Computed values

According to LDA, potassium sodium thallium iodide (KNaTl2I4) (space group P2/m, monoclinic) (under uniaxial strain of +3% in the [100] direction) has a strain energy of 1.362 meV atom⁻¹ and a uniaxial stress σ (positive in tension) of 0.403 GPa.

According to PBEsol, the Ru-Rh compound RuRh3 (space group Cmmm, orthorhombic) has an incompressibility of 309 GPa.

At the PBEsol level, Sr2Ga3Al5 (space group P-4m2) shows an average volume per atom of 21.1 A^3/atom.

At the SevenNet-l3i5 (machine-learned potential) level, Nb2V3Fe (space group R-3m) (-1.5% biaxial strain in the (0001) plane) (remark: without LO-TO splitting) shows a highest optical phonon frequency at Γ of 364 cm-1.

According to optB88-vdW, ZrNiCuAl (space group P-6m2) has an average DOS within approximately ±0.2 eV of the Fermi level of 0.660 states/eV per atom.

According to PBEsol+D3+SOC, the Ba-Mg compound Ba2Mg (space group I4/mmm, tetragonal) has an average DOS within approximately ±0.2 eV of the Fermi level of 1.253 states/eV per atom and an average electron speed at the Fermi level of 3.265 10⁵ m/s.

According to HSE06, hafnium palladium phosphide (HfPd2P2) (space group P-3m1, trigonal) (remark: doubtful: it includes the strain energy of another functional's geometry) has a formation energy of -0.88 eV atom⁻¹.

Experiment gives MgS (Fm-3m) a volume of 17.61 Å³/atom (diffraction). According to r²SCAN, magnesium sulfide (MgS) (space group R3m, rhombohedral) has an average volume per atom of 22.6 A^3/atom.

As measured, Cd2Ta2O7 (Fd-3m) has a volume of 12.71 Å³/atom (diffraction). At the PET-OMAD-S+D3(BJ) (machine-learned potential) level, cadmium tantalum oxide (Cd2Ta2O7) (space group Fd-3m, cubic) shows an average volume per atom of 12.5 A^3/atom.

In the lab, CaO (Fm-3m) shows an electronic permittivity of 3.33 (rocksalt) and a refractive index of 1.837 (lime, cubic, at 589 nm). According to r2SCAN+D4, calcium oxide (CaO) has a ⟨ε_∞⟩ of 3.525, an orientationally averaged refractive index in the long-wavelength limit of 1.878 and a signed birefringence (n_ε − n_ω) of 0.000.

According to HSEsol, the Y-Ag-Au-In compound Y3AgAuIn (space group I4/mmm, tetragonal) has an average volume per atom of 23.8 A^3/atom.

At the evGW@r2SCAN level, Na2RuO2Cl4 (space group I4/mmm, tetragonal) shows a theoretical band gap of 4.83 eV.

At the SCAN+rVV10 level, aluminum gallium oxide (AlGaO3) (space group Cmc2_1, orthorhombic) shows a formation energy of -2.67 eV atom⁻¹.

According to PBE0, GeSb2Se4 (space group R-3m, rhombohedral) (under uniaxial strain of -2.25% in the [0001] direction) has a theoretical minimum direct band gap of 0.787 eV.

In the lab, MgZnO2 (alloy, P63mc) shows a band gap of 4.5 eV (film). At the revPBE0 level, magnesium zinc oxide (MgZnO2) (space group Cmmm, orthorhombic) (biaxially strained by +1% in the (001) plane) shows a theoretical minimum direct band gap of 4.568 eV.

At the PBEsol level, AlB2-type ScZn2 shows a formation energy of -0.38 eV atom⁻¹.

At the r²SCAN level, CdZn3Se3Te (space group P3m1, trigonal) (+1.5% [11-20] uniaxial strain, lateral dimensions fixed) shows an average nearest-neighbor distance ⟨d_NN⟩ of 2.521 angstrom, a shortest Cd–X distance (X in the first shell) of 2.638 angstrom and a largest Cd–ligand distance in the first coordination shell of 2.750 angstrom.

At the Stillinger-Weber (force field) level, Cd6S3Se2Te (space group P3m1) shows an incompressibility of 55 GPa.

At the HSE06 level, the Ta-Pt compound Ta2Pt3 (space group I4/mmm, tetragonal) shows an average DOS within approximately ±0.2 eV of the Fermi level of 0.469 states/eV per atom, a G_Hill of 118.1 GPa, an E_VRH of 307.4 GPa, a c11 of 481.6 GPa, a c12 of 101.7 GPa and a c13 of 181.3 GPa.

According to r²SCAN, indium aluminum arsenide (InAl2As3) (space group Imm2, orthorhombic) (at 1 GPa) (remark: without LO-TO splitting) has a highest optical phonon frequency at Γ of 363 cm-1.

At the PBEsol level, Mg3Zn2Se2Te3 (space group R3m, rhombohedral) (biaxially strained by +3% in the (10-10) plane) shows a lowest ω_opt(Γ) (< 0 if imaginary) of 26.59 cm-1.

According to SG4, gallium arsenide (GaAs) (under uniaxial strain of +3.6% in the [111] direction) has a strain energy of 11.13 meV atom⁻¹ and a uniaxial stress σ (positive in tension) of 4.476 GPa.

According to PBEsol+SOC, Ga4AlN4As (space group Imm2, orthorhombic) has a theoretical band gap of 0.00 eV.

When Hg0.8Cd0.2Te (alloy, F-43m) is measured, the Young's modulus is 48.1 GPa (single crystal, (111) face, Bridgman-grown). According to PBEsol, cadmium mercury telluride (CdHg4Te5) (space group I-4, tetragonal) has a G_Hill of 14.00 GPa, an E_VRH of 37.80 GPa, a c11 of 57.05 GPa, a c12 of 32.06 GPa, a c13 of 36.55 GPa and a c33 of 52.46 GPa.

At the r²SCAN level, the Sc-Pd-Hg compound Sc4PdHg (space group P4/mmm, tetragonal) shows an average DOS within approximately ±0.2 eV of the Fermi level of 1.343 states/eV per atom.

In the lab, unstrained ReB2 (P63/mmc) shows a volume of 9.08 Å³/atom (diffraction). At the BEEF-vdW level, rhenium boride (ReB2) (space group R-3m, rhombohedral) (biaxially strained by +0.8% in the (10-10) plane) shows an average volume per atom of 9.1 A^3/atom.

According to MN12-SX, CdCN2 (space group R-3m) (+1% biaxial strain in the (0001) plane) has a theoretical minimum direct band gap of 3.235 eV.

According to vdW-DF2, Hf2SnSSe5 (space group Cm) (+1% uniaxial strain along [010]) has a theoretical band gap of 0.00 eV.

Measurements on unstrained Y2O3 (Ia-3) find a volume of 14.90 Å³/atom (295 K, diffraction). According to BEEF-vdW, A-type Y2O3 (under uniaxial strain of +1.5% in the [1-100] direction) has an average volume per atom of 13.9 A^3/atom.

According to WC, the Ca-Ru-Ga compound CaRuGa2 (space group P4/mmm, tetragonal) has a formation energy of -0.38 eV atom⁻¹.

At the PET-MAD-S 1.6 (machine-learned potential) level, titanium cobalt silicide (TiCoSi) (space group P-62m, hexagonal) (under uniaxial strain of +1.2% in the [11-20] direction) shows a lowest ω_opt(Γ) (< 0 if imaginary) of 75.53 cm-1.

At the MACE-MPA-0 (machine-learned potential) level, the Y-Ag-In compound Y4AgIn (space group P4/mmm, tetragonal) shows a lowest ω_opt(Γ) (< 0 if imaginary) of 53.20 cm-1.